- α-NiS (P63/mmc, no. 194), +2% biaxial strain parallel to (0001): DFT-LDA V/N 13 Å3/atom [lab value: unstrained NiS (P63/mmc): volume 13.60 Å³/atom (diffraction)]
- orthorhombic CoFe2Pd (Cmmm, no. 65), +2% biaxial strain parallel to (010): DFT (PBEsol) longest Fe–neighbour distance in the first coordination sphere 2.819 Å, out-of-plane strain normal to (010) -3.395 %
- orthorhombic IrMoO8Ru2 (Imm2, no. 44), under an applied pressure of 10 GPa: DFT (r2SCAN) mean density of states in a window of roughly ±0.4 eV centred on EF 0.379 states/eV per atom
- rhombohedral CoNi6Pd (R-3m, no. 166): SevenNet-l3i5 (machine-learned potential) (remark: without LO-TO splitting) top zone-centre optical mode 249 1/cm